Computed values

Calculations on ZrGeO4 (space group I41/a) with GGA-PBEsol yield a volume of 10.4 Å³/atom. In the lab, it shows a volume of 10.41 Å³/atom (diffraction).

Calculations on rutile TiO2 (space group P42/mnm) with PW91 (remark: doubtful: it includes the strain energy of another functional's geometry) yield an energy relative to the C2/m structure of 36.22 meV/atom.

With GGA-PBEsol, we obtain for FeNi2Ge (space group P4/mmm) (+2% biaxial strain in the (001) plane, other dimensions held) (remark: not the ground state) a calculated band gap of 0.00 eV.

Calculations on IrTi3Si4 (space group Pm) (uniaxial strain ε = -2% along [001]) with LDA yield a density of states within about 0.2 eV of the Fermi level of 0.536 states/eV per atom, an energy relative to the unstrained cell of 2.405 meV/atom and a uniaxial stress, positive in tension of -2.819 GPa.

Calculations on GaInO3 (space group R32) (ε_biax = +2.4% in the (0001) plane) with GGA-PBE (remark: doubtful) yield a hole mass (harmonic mean over directions) of 3.102 m_e and an energy relative to the unstrained cell of 13.72 meV/atom.

Calculations on Sr2FeB2O6 (space group P21/c) with r²SCAN yield a net magnetic moment of 0.36 μB/atom.

Calculations on B1-molybdenum mononitride (space group Fm-3m) with rev-vdW-DF2 yield a volume of 10.2 Å³/atom. Measurements on MoN (P63mc) find a volume of 10.01 Å³/atom (diffraction).

Calculations on GeTiO4 (space group P-421m) with GGA-PBE yield a volume of 10.2 Å³/atom.

Calculations on Mn2FeNi3 (space group Pmmm) (-2% uniaxial strain along [100]) with vdW-DF-cx yield a density of states within about 0.2 eV of the Fermi level of 1.254 states/eV per atom, a spin polarisation near the Fermi level of 23.66 % and a largest spin moment on one atom of 2.337 μB.

Calculations on Co2Hf (space group Fd-3m) with optB88-vdW yield a density of states at the Fermi level of 1.397 states/eV per atom, a spin polarisation near the Fermi level of 15.79 % and a largest spin moment on one atom of 0.245 μB.

Calculations on rock-salt strontium monotelluride (space group Fm-3m) (uniaxial strain ε = -2.4% along [001]) with GGA-PBE yield a static dielectric constant of 11.7.

Calculations on CdI2-type hafnium(IV) selenide with MACE-MPA-0+D3(BJ) (machine-learned potential) (remark: without LO-TO splitting) yield a highest zone-center phonon frequency of 212 cm-1.

With GGA-PBE, we obtain for Al2InSbAs2 (space group Imm2) a volume of 27.5 Å³/atom.

With r²SCAN, we obtain for La2Sc2InGa2N7 (space group Imm2) a density of 6.504 g/cm³, a mean distance to the nearest neighbour of 2.212 Å, a lattice constant a of 3.240 Å, a lattice constant b of 4.923 Å, a lattice constant c of 23.05 Å and a mean distance from the La site to its 6 nearest neighbours of 2.490 Å.

With Stillinger-Weber (force field), we obtain for Cd4Hg2S5Te (space group P3m1) a shear modulus (Hill average) of 30.43 GPa, a Young's modulus (Hill average) of 78.01 GPa, an elastic constant C11 of 101.8 GPa, an elastic constant C12 of 37.71 GPa, an elastic constant C13 of 37.22 GPa and an elastic constant C33 of 108.5 GPa.

With SCAN, we obtain for SnInNi2 (space group Fm-3m) a density of states within about 0.2 eV of the Fermi level of 0.324 states/eV per atom and a mean Fermi velocity of 8.141 10⁵ m/s.